Simulation summary

| Compound | Space group | Case | measured | Theory | Result |
|---|---|---|---|---|---|
| Co-Cu-In-Tl compound Co2Cu2InTl | P-6m2, #187 | - | - | PET-OMat-S (machine-learned potential) | formation energy 0.34 eV per atom |
| face-centered cubic Co | - | (001) biaxial strain, ε = +1.2% | Co (cubic close-packed (fcc), nanocrystalline, Fm-3m): ordered moment 1.8 μB (film, 21.6 nm, for Co, 300 K, SQUID magnetometry) | PBEsol | density of states within about 0.2 eV of the Fermi level 1.158 states/eV per atom; mean Fermi velocity 3.729 10⁵ m/s; spin polarisation near the Fermi level -74.18 %; largest spin moment on one atom 1.641 μB; energy relative to the unstrained cell 2.414 meV/atom; mean in-plane stress, positive in tension 3.084 GPa |